NaVOF4·H2O (Pna21): calculated and measured properties

Volume. Calculations give 11.44 Å³/atom with DFT-r2SCAN. In the lab it is 11.33 Å³/atom (100 K, diffraction).